Calculated properties

- B₃AlP₃Sb [Amm2, No. 38]: PBEsol (remark: doubtful: it includes the strain energy of another functional's geometry) formation energy from the elements 0.14 eV/atom
- Nb₄VC₅ [R3̄m, No. 166], at 4 GPa: PBEsol atomic volume 10.4 A^3/atom
- ordered Ge₀.₅Si₀.₅O₂ [P2₁, No. 4], +3% uniaxial strain along [100]: PBE electron effective mass m* 0.59 m₀
- ordered ZnS₀.₆Se₀.₂Te₀.₂ [Imm2, No. 44]: vdW-DF-cx calculated band gap 1.08 eV
- B2 RuAl, +2% uniaxial strain along [111]: PET-OMAD-S (machine-learned potential) minimum optical phonon frequency ω_min at the Γ point (imaginary modes negative) 288.9 cm^-1
- MgHfO₃ [C2/m, No. 12]: SevenNet-0 (machine-learned potential) (remark: without LO-TO splitting) highest optical phonon frequency at Γ 772 cm^-1
- InB5N3P3 [Amm2]: r²SCAN+D3(BJ) formation energy from the elements 0.09 eV/atom
- FeNiP [Pm]: PET-OMat-S (machine-learned potential) minimum optical phonon frequency ω_min at the Γ point (imaginary modes negative) 93.73 cm^-1
- LaFe3B4O12 [R32], +0.75% biaxial strain in the (0001) plane: PET-OMat-S (machine-learned potential) (remark: not the ground state) atomic volume 10.6 A^3/atom; vs observed: unstrained LaFe3B4O12 (R32): volume 10.09 Å³/atom (diffraction)
- LuF3 [P-3m1]: PBE atomic volume 13.8 A^3/atom
- SiO₂ [P6₂22, No. 180], +2% biaxial strain in the (0001) plane: Tersoff (force field) atomic volume 14.5 A^3/atom; vs observed: unstrained SiO2 (P6222): volume 13.23 Å³/atom (diffraction)
- CoAl [R3̄m, No. 166]: rSCAN magnetic moment per atom 0.51 Bohr magnetons per atom
- NiPd [Pm3̄m, No. 221], at 1.5 GPa: PBEsol (remark: doubtful) degree of spin polarisation around E_F -47.70 %
- TiNbO₄ [I4̄m2, No. 119], -0.8% uniaxial strain along [110]: r2SCAN lattice parameter a 3.899 Å, cell parameter along the c axis 9.782 Å, calculated density 4.574 g cm⁻³, mean NN distance 1.995 Å, shortest Ti nearest-neighbour distance 1.997 Å, longest Ti bond length in the first coordination shell 2.033 Å
- MnP-type NiSi [Pnma, No. 62], +2% biaxial strain in the (001) plane: PBEsol atomic volume 12.1 A^3/atom; vs observed: unstrained NiSi (Pnma): volume 12.10 Å³/atom (diffraction)
- AgCuPdSn [Pm, No. 6]: SevenNet-0 (machine-learned potential) bulk modulus K 105 GPa
- Ba₃SnTi₂O₉ [P4/mmm, No. 123], -1.6% uniaxial strain along [001]: rigid-ion Morse (force field) strain energy per atom 1.852 meV atom⁻¹, applied uniaxial stress (σ > 0 for tension) -2.849 GPa
- MnNb₂O₆ [P4₂/mnm, No. 136]: PBEsol maximum site-projected spin moment 4.228 Bohr magnetons
- CrHfCN [R3m]: PBEsol (remark: not the ground state) mean density of states in a window of roughly ±0.2 eV centred on E_F 0.549 states/eV per atom, average Fermi velocity 3.058 10⁵ m/s, degree of spin polarisation around E_F 51.78 %, maximum site-projected spin moment 2.214 Bohr magnetons
- Cs2PbSnBr6 [Fm-3m], -0.8% uniaxial strain along [001]: PBEsol reciprocal of the direction-averaged inverse hole effective mass 0.072 m₀, strain energy per atom 0.408 meV atom⁻¹, applied uniaxial stress (σ > 0 for tension) -0.408 GPa
- Li2ZnGeO4 [C2/m]: PBEsol calculated band gap 2.65 eV
- cubic perovskite SrNbO₃ [Pm3̄m, No. 221], -2.25% biaxial strain in the (001) plane: MACE-MPA-0 (machine-learned potential) atomic volume 13.1 A^3/atom; vs observed: unstrained SrNbO3 (Pnma): volume 13.07 Å³/atom (diffraction)
- Sn2GeSiO8 [Pm]: SevenNet-l3i5 (machine-learned potential) E − E(P2/m ordering) 3.354 meV atom⁻¹
- ordered Zr₀.₇₅Ti₀.₂₅O₂ [I4̄2m, No. 121], -1% biaxial strain in the (110) plane: PBEsol calculated smallest direct gap 3.408 eV
- Ti₂NbMo₃ [Cmmm, No. 65], -2.4% biaxial strain in the (001) plane: PBEsol longest Ti bond length in the first coordination shell 3.137 Å, perpendicular strain ε_⊥ along the (001) normal 3.002 %
- Ga2TeSe [P-3m1]: PBEsol+D3(BJ) (remark: doubtful: the gap is so narrow that the bands may be inverted) reciprocal of the direction-averaged inverse hole effective mass 0.089 m₀
- W₂Mo₅CrN₈ [Pm, No. 6], -3% uniaxial strain along [010]: PBEsol longest Mo bond length in the first coordination shell 2.202 Å, average transverse strain 0.701 %
- RuNi3CuAl5 [P4mm]: rev-vdW-DF2 atomic volume 12.6 A^3/atom
- ordered WGe₀.₅Si₁.₅ [Cmmm, No. 65], -3% uniaxial strain along [100], other dimensions held: SevenNet-0 (machine-learned potential) (remark: without LO-TO splitting) highest optical phonon frequency at Γ 357 cm^-1
- ZrVMnOs [F4̄3m, No. 216]: SevenNet-0 (machine-learned potential) formation energy from the elements -0.19 eV/atom
- MnP-type PtGe, +2.25% biaxial strain in the (001) plane: PET-OMat-S (machine-learned potential) atomic volume 17.1 A^3/atom; vs observed: unstrained PtGe (Pnma): volume 16.14 Å³/atom (diffraction)
- Sn2CGe [P63mc]: PET-OMat-S (machine-learned potential) G_H 27.58 GPa, VRH Young's modulus 72.13 GPa, elastic stiffness constant C11 93.07 GPa, elastic stiffness constant C12 42.10 GPa, elastic stiffness constant C13 43.28 GPa, elastic stiffness constant C33 123.2 GPa